DFT results

[SevenNet-0 (machine-learned potential)] ordered Cd₀.₅Zn₀.₅F₂ [I4₁/amd, No. 141] (remark: without LO-TO splitting): ω_max(Γ) = 405 cm-1
[DFT (PBEsol)] TiO₂ [P3₂21, No. 154], -1.2% isotropic strain within the (11-20) plane (remark: without LO-TO splitting): ω_max(Γ) = 968 cm-1 [measured: unstrained TiO2 (rutile, P42/mnm): highest zone-centre phonon 826 cm⁻¹ (Raman-active B2g mode)]
[DFT (PBE)] TiSiO₄ [Cmmm, No. 65], +1.5% biaxial strain parallel to (010), zero out-of-plane strain (remark: without LO-TO splitting): ω_max(Γ) = 803 cm-1
[GFN1-xTB (tight binding)] ordered Si₀.₅Ge₀.₅ [P3m1, No. 156], +2.4% isotropic strain within the (0001) plane (remark: without LO-TO splitting): ω_max(Γ) = 390 cm-1 [measured: Si0.5Ge0.5 (diamond-type random alloy, Fd-3m): highest zone-centre phonon 490 cm⁻¹ (film, 300 K, Raman scattering)]
[SevenNet-0+D3(BJ) (machine-learned potential)] ordered Ga₀.₈Al₀.₂P [R3m, No. 160] (remark: without LO-TO splitting): ω_max(Γ) = 392 cm-1
[PBE+D3(BJ)] zinc-blende BP [F-43m] (remark: without LO-TO splitting): ω_max(Γ) = 822 cm-1 [measured: highest zone-centre phonon 794 cm⁻¹ (zinc blende, 300 K, Raman scattering)]
[DFT (PBE)] 2H delafossite CuGaO₂ (remark: without LO-TO splitting): ω_max(Γ) = 717 cm-1 [measured: CuGaO2 (rhombohedral delafossite, R-3m): highest zone-centre phonon 729 cm⁻¹ (Raman spectroscopy)]
[DFT (r2SCAN)] Sc₂InN₃ [P-3m1, No. 164], uniaxial strain ε = +1% along [0001] (remark: without LO-TO splitting): ω_max(Γ) = 629 cm-1
[PBE+D3(BJ)] ordered In₀.₅Ga₀.₅S₀.₅Se₀.₅ [P-3m1, No. 164], +2.4% isotropic strain within the (0001) plane (remark: without LO-TO splitting): ω_max(Γ) = 288 cm-1
[GFN1-xTB (tight binding)] Ge9Si [I-4m2], +1.5% shear strain between [100] and [001] (remark: without LO-TO splitting): ω_max(Γ) = 314 cm-1
[DFT (PBE)] Ti7Nb [Im-3m] (remark: without LO-TO splitting): ω_max(Γ) = 223 cm-1
[DFT-LDA] AgBiSbI [R3m, No. 160] (remark: without LO-TO splitting): ω_max(Γ) = 155 cm-1
[MACE-MPA-0 (machine-learned potential)] ordered Mg₀.₂Hg₀.₄Zn₀.₄S [Imm2, No. 44] (remark: without LO-TO splitting): ω_max(Γ) = 338 cm-1
[DFT (PBE)] Hf2S3Se, sheet, +3% uniaxial strain in its plane, at right angles to a shortest lattice vector, other dimensions held (remark: without LO-TO splitting): ω_max(Γ) = 307 cm-1
[SevenNet-l3i5 (machine-learned potential)] ordered Hf₁.₅Zr₁.₅O [C2, No. 5] (remark: without LO-TO splitting): ω_max(Γ) = 330 cm-1
[GFN1-xTB (tight binding)] HgAg₆Cl₈ [Fm-3m, No. 225] (remark: without LO-TO splitting): ω_max(Γ) = 227 cm-1
[DFT (PBEsol)] AgSbS2 [Pmmm] (remark: without LO-TO splitting): ω_max(Γ) = 285 cm-1
[DFT (r2SCAN)] MgBi [P-6m2, No. 187], +1% isotropic strain within the (0001) plane (remark: doubtful: it relaxed to a cell whose proportions differ from the given one's by over 8%; without LO-TO splitting): ω_max(Γ) = 189 cm-1
[MACE-MPA-0 (machine-learned potential)] ScB₅N₆ [P3m1, No. 156] (remark: without LO-TO splitting): ω_max(Γ) = 1204 cm-1
[GFN1-xTB (tight binding)] GaN, sheet (remark: without LO-TO splitting): ω_max(Γ) = 542 cm-1
[PET-MAD-S 1.6 (machine-learned potential)] HgCdS2 [P4/mmm] (remark: without LO-TO splitting): ω_max(Γ) = 268 cm-1
[MACE-MPA-0 (machine-learned potential)] LaAuAl₃ [I4mm, No. 107] (remark: without LO-TO splitting): ω_max(Γ) = 329 cm-1
[DFT (r2SCAN)] AlCu [Pmmn], +1.2% biaxial strain in the (010) plane (remark: without LO-TO splitting): ω_max(Γ) = 347 cm-1
[DFT (r2SCAN)] VS2, sheet, +3% uniaxial strain in its plane, at right angles to a shortest lattice vector, other dimensions held (remark: without LO-TO splitting): ω_max(Γ) = 429 cm-1
[DFT (PBE)] TaMo₂ [I4/mmm, No. 139] (remark: without LO-TO splitting): ω_max(Γ) = 271 cm-1
[BLYP] rhombohedral Bi [R-3m] (remark: doubtful: it relaxed to a cell whose proportions differ from the given one's by over 8%; without LO-TO splitting): ω_max(Γ) = 112 cm-1 [measured: highest zone-centre phonon 100 cm⁻¹ (rhombohedral, inelastic neutron scattering)]
[MACE-MPA-0 (machine-learned potential)] Sr₂SI₂ [Ibam, No. 72] (remark: without LO-TO splitting): ω_max(Γ) = 278 cm-1
[DFT (r2SCAN)] L12 TiPt₃ [Pm-3m, No. 221] (remark: without LO-TO splitting): ω_max(Γ) = 173 cm-1
[DFT (PBE)] beta-SiC, -1% isotropic strain within the (001) plane (remark: without LO-TO splitting): ω_max(Γ) = 789 cm-1 [measured: unstrained SiC (3C (zinc blende), F-43m): highest zone-centre phonon 797.5 cm⁻¹ (292 K, FTIR reflectance)]
[DFT (PBE)] CuPt-ordered InP₀.₅As₀.₅, -1% isotropic strain within the (0001) plane (remark: without LO-TO splitting): ω_max(Γ) = 292 cm-1
[PBE+D3(BJ)] rhombohedral WS₂, uniaxial strain ε = +0.8% along [11-20] (remark: without LO-TO splitting): ω_max(Γ) = 430 cm-1 [measured: unstrained WS2 (P63/mmc): highest zone-centre phonon 438.3 cm⁻¹ (powder, 300 K, infrared reflectance)]
[AM05] NaCl-type SnSe (remark: without LO-TO splitting): ω_max(Γ) = 35 cm-1